First-principles data

[PBEsol] ThTl3 intermetallic, thin (111)-oriented layer, approx. thickness 11 Å, La instead of the outermost Th (remark: doubtful): work function φ = 3.6 eV
[PBE] FeB (iron monoboride), thin (001)-oriented layer, approx. thickness 8 Å, Mn instead of the outermost Fe: work function φ = 4.7 eV
[r2SCAN] TaRu2Al intermetallic [P4/mmm, tetragonal], (110) slab, thickness t = 6.5 Å (remark: doubtful: it includes the strain energy of another functional's geometry): surface energy γ = 2.6 J/m^2
[AM05] Hf6FeGa2 intermetallic [P-62m, hexagonal], neutral Ga(Hf) center (13-fold site), 27-atom simulation cell: electronic density of states near the Fermi level (within about 0.4 eV) = 0.908 states/eV per atom
[PBE] GeSiW [I4mm, tetragonal], Zn(Ge) center, 1-in-9 replacement: energy of substitution = 0.2 eV
[MS2] KNaNiF6 [F-43m] (remark: doubtful): hole effective mass (harmonic mean over directions) = 3.918 m0
[PBE] TaNbP2 (tantalum niobium phosphide) [Imm2, orthorhombic], (010) slab, thickness t = 6.7 Å: surface energy γ = 2.6 J/m^2
[rSCAN] ScAl intermetallic [R-3m, rhombohedral]: calculated VBM–CBM gap = 0.0 eV
[PBE] B2 CoFe [Pm-3m, cubic], Zn(Co) center, 1-in-16 replacement: total spin moment ms of the cell = 69.95 μ_B, max. atomic spin moment ms = 2.764 μ_B
[AM05] CoGeNiSi(010) [Pmn21, orthorhombic], thickness t = 16.0 Å: work function φ = 4.5 eV
[PBEsol] La2O6S(001) [C2/c, monoclinic], thickness t = 4.0 Å: calculated direct gap Eg,dir = 4.181 eV; vs measured: bulk La2O6S (monoclinic, C2/c): band gap = 5.3 eV
[PBEsol] Al2GeSiO7 [Cm], (010) surface, 7.9 Å film: ionization energy = 7.4 eV
[HSE06@PBE] wurtzite ZnSe [P63mc]: calculated direct gap Eg,dir = 2.153 eV; vs measured: band gap = 2.83 eV (wurtzite, 300 K, direct)
[vdW-DF-cx] InGa2Al3As6 (indium gallium aluminum arsenide) [Pm, monoclinic], Pb(Ga) center (site 1 of 2), 1-in-4 replacement (remark: doubtful: it includes the strain energy of another functional's geometry): energy of substitution = 1.6 eV
[revPBE+D3(BJ)+U] Li2InGaO4 (lithium indium gallium oxide) [P-3m1, trigonal]: hole effective mass (harmonic mean over directions) = 1.428 m0
[PBE] Cu2GaAlO4 [P-3m1], neutral Ga vacancy, 32-atom cell: calculated largest gap near EF = 1.351 eV, calculated energy separation between the highest filled and lowest empty states = 0.000 eV; vs measured: undoped CuAl0.5Ga0.5O2 (alloy, R-3m): band gap = 2.84 eV (optical absorption)
[RPBE] zincblende cadmium(II) telluride(110) [F-43m, cubic], thickness t = 4.7 Å (remark: doubtful: it includes the strain energy of another functional's geometry): surface energy γ = 0.1 J/m^2
[PBEsol] NaCl-type calcium monotelluride(110), thickness t = 11.1 Å: calculated direct gap Eg,dir = 1.237 eV
[PBE+D3(BJ)] Cl4Hf3N4Zr [Cm, monoclinic], ultrathin sheet, 1 monolayer: cleavage energy = 0.3 J/m^2
[PET-MAD-S 1.6 (machine-learned potential)] C7Ge3Si2 [Cm, monoclinic]: Voigt–Reuss–Hill shear modulus = 68.42 GPa, E_VRH = 173.8 GPa, maximum zone-centre phonon frequency ω_max of the modelled cell = 1553 cm^-1, ν (Hill average) = 0.270, longitudinal wave velocity of the polycrystalline aggregate = 7.156 km s⁻¹, speed of sound (shear waves, polycrystal) = 4.016 km s⁻¹
[WC] 8H-ZnS [P63mc], P substituting for S (site 3 of 4), 4.17% P: calculated largest gap near EF = 1.666 eV, calculated energy separation between the highest filled and lowest empty states = 0.000 eV; vs measured: undoped ZnS (8H, P63mc): band gap = 3.83 eV
[PBEsol] WS3 (tungsten(VI) sulfide) [Imma, orthorhombic], neutral Li(i) center, 32-atom simulation cell: electronic density of states near the Fermi level (within about 0.4 eV) = 0.492 states/eV per atom
[PBE+D3(BJ)] SSeW [P-6m2, hexagonal], Bi(W) center (next to 6 S), 1-in-8 replacement: energy of substitution = 5.3 eV
[MACE-MPA-0 (machine-learned potential)] NaInTe2 [I4/mcm]: enthalpy of formation = -0.6 eV per atom